1. 2H-WS2, 2D sheet, 4 layers: LDA EA 4.29 eV [expt.: WS2 (R3m): electron affinity = 3.62 eV (film, 1 layer, inverse photoemission with UPS)]
2. alpha-RbC2N3, (100) surface, 8.6 Å film: PW91 EA 1.75 eV
3. trigonal Hg2CdS3 (P3m1, No. 156), (11-20) surface, 8.5 Å film: LDA EA 5.08 eV
4. tetragonal AlLaCaO4 (I4mm, No. 107), (100) surface, 7.4 Å film: r2SCAN EA 1.27 eV
5. monoclinic WZnO4, (001) surface, 10.0 Å film: PW91 EA 4.38 eV
6. As4SO2Se3, 2D sheet: PBE (remark: doubtful) EA 4.45 eV
7. orthorhombic CdNaSb (Pnma, No. 62), (010) surface, 11.8 Å film: HSE06 EA 3.48 eV
8. 3C-SiC (F-43m, No. 216), (110) surface, 15.5 Å film, hydrogen-capped: LDA EA 3.55 eV